When SnMgLi2S4 [I-4, no. 82] is calculated with DD-RSH-CAM, the calculated band gap is 4.43 eV.
We ran r2SCAN meta-GGA on ZnCu4Hf [F-43m, no. 216] and found that its calculated band gap is 0.00 eV.
When CuZnTe2 [P3m1] is calculated with r2SCAN+D3(BJ) (remark: doubtful: it includes the strain energy of another functional's geometry), the formation energy is -0.25 eV per atom.
We ran HSE06 hybrid DFT on CsBe4As3 [P4/mmm] (+3% uniaxial strain along [001], other dimensions held) and found that its calculated band gap is 1.09 eV.
When Rh4MoAl5 [P4/mmm, no. 123] is calculated with PET-OMat-S (machine-learned potential), the elastic constant C44 is 108.8 GPa, the Poisson's ratio (Hill average) is 0.302, the longitudinal speed of sound in a polycrystal is 6.186 km/s, the transverse speed of sound in a polycrystal is 3.293 km/s and the elastic Debye temperature is 455.9 K.
When CuAl2-type iron digermanide (+3% uniaxial deformation along [100], cell otherwise fixed) is calculated with DFT (PBEsol) (remark: doubtful: the average over energy may be far from the value at the Fermi level itself, and can even change the other way), the density of states within about 0.2 eV of the Fermi level is 0.487 states/eV per atom.
When Pd (Fm-3m) is measured, the volume is 14.71 Å³/atom (diffraction). When palladium (Pd) is calculated with DFT (PBEsol), the volume is 14.6 Å³ per atom.
When Cu9Au2PtNi3 [Cm, no. 8] is calculated with DFT (PBEsol), the density of states within about 0.4 eV of the Fermi level is 0.709 states/eV per atom, the spin polarisation near the Fermi level is -17.93 % and the largest spin moment on one atom is 0.259 μB.